HfSnS4 (P-3m1)
functional: PBE+D3(BJ)
volume: 22.1 Å³ per atom

Co3Ni4Cu (P2/m)
functional: DFT (PBE)
formation energy: 0.05 eV per atom

indium(III) phosphide (P6_3mc), keeping the InAs lattice
functional: DFT (LDA)
bulk modulus: 39 GPa
experiment: unstrained InP (F-43m): bulk modulus = 71 GPa (from measured elastic constants)

osmium diselenide (Pnnm)
functional: GW (G₀W₀@PBEsol)
calculated band gap: 0.28 eV

Ag2PbTe3 (Cc)
functional: DFT (PBEsol)
mean distance from the Pb site to its 4 nearest neighbours: 2.934 Å

spinel trizirconium tetranitride
functional: DFT (r2SCAN)
remark: without LO-TO splitting
highest zone-center phonon frequency: 785 cm⁻¹

MgAg (R-3m)
functional: DFT (PBEsol)
density of states within about 0.2 eV of the Fermi level: 0.317 states/eV per atom
mean Fermi velocity: 11.17 10⁵ m/s

α-trisilicon tetranitride, biaxially strained by -2.4% in the (10-10) plane
functional: GFN1-xTB (tight binding)
energy relative to the unstrained cell: 14.61 meV/atom
mean in-plane stress, positive in tension: -8.709 GPa

PSN (P4/mmm)
functional: mBJ
calculated smallest direct gap: 1.890 eV
experiment: Pb2ScNbO6 (alloy, Pm-3m): band gap = 3.2 eV (optical absorption edge)

Cu4ClI3 (Cm), external pressure of 2 GPa
functional: GLLB-SC
mean electron effective mass: 0.24 electron masses

ruthenium diselenide (Pa-3)
functional: DFT (PBEsol)
lowest optical phonon at the zone centre (negative if imaginary): 135.3 cm⁻¹

In2AlPAs2 (P3m1)
functional: WC
hole mass (harmonic mean over directions): 0.097 m_e

Hf2SnSiO8 (Cmm2)
functional: HSE06@PBE
calculated band gap: 4.52 eV

orthorhombic silicon(IV) sulfide (Ibam), uniaxial strain ε = -2.25% along [010]
functional: PBE+D3(BJ)
longest distance from Si to its first shell of neighbours: 2.140 Å
mean transverse strain: 0.917 %

MgMnW2O8 (C2/m)
functional: PBE+U
net magnetic moment: 0.42 μB per atom

Co3NiSi4 (R3), [0001] axis strained by +2.4%, remaining dimensions unchanged
functional: DFT (LDA)
density of states within about 0.2 eV of the Fermi level: 0.395 states/eV per atom
uniaxial stress, positive in tension: 9.057 GPa